{"compound": "AlN", "system": "(001) film, about 10 Å thick", "method": "DFT (PBEsol)", "calculated energy band gap [eV]": 3.4}
{"compound": "GaAlN2", "space_group": "P3m1", "system": "(11-20) surface, 6.3 Å film", "method": "HSE06@PBE", "calculated energy band gap [eV]": 3.4}
{"compound": "Bi2O2Se (bismuth oxyselenide)", "space_group": "No. 139", "method": "HSE06@PBE", "calculated energy band gap [eV]": 1.1}
{"compound": "Sb2SeTe2", "space_group": "No. 160", "system": "2D slab, 1L", "experiment": "bulk Sb2SeTe2 (alloy, R-3m): band gap 0.38 eV (4.2 K, infrared transmission)", "method": "HSE06@PBE", "calculated energy band gap [eV]": 1.2}
{"compound": "BaSrHf2O6", "space_group": "Imm2", "method": "mBJ", "calculated energy band gap [eV]": 5.3}
{"compound": "MoAsF", "space_group": "No. 160", "method": "DFT (PBE)", "calculated energy band gap [eV]": 1.1}
{"compound": "Sb8Se6Te5S", "system": "2D slab", "method": "DFT (PBE)", "remark": "doubtful: a label or description may not fit the structure that was computed", "calculated energy band gap [eV]": 0.5}
{"compound": "Sr5Ta2Nb2O15", "space_group": "P-3m1", "method": "r2SCAN meta-GGA", "calculated energy band gap [eV]": 3.7}
{"compound": "SnSi5", "space_group": "No. 156", "method": "HSE06@PBE", "remark": "doubtful: the step to a band edge, which was taken from another method's bands, may not hold here", "calculated energy band gap [eV]": 0.6}
{"compound": "baddeleyite-type hafnium oxide", "system": "(010) surface, d_slab = 5.2 Å", "experiment": "bulk HfO2 (monoclinic, P21/c): band gap 5.7 eV", "method": "DFT (PBEsol)", "calculated energy band gap [eV]": 1.9}
{"compound": "In4GaP5", "space_group": "R3m", "experiment": "Ga0.2In0.8P (alloy, F-43m): band gap 1.54 eV (single crystal, 300 K, direct, absorption)", "method": "HSE06+D3(BJ)-ATM", "calculated energy band gap [eV]": 1.3}
{"compound": "Si3GeO8", "space_group": "No. 156", "method": "DFT (PBEsol)", "calculated energy band gap [eV]": 4.5}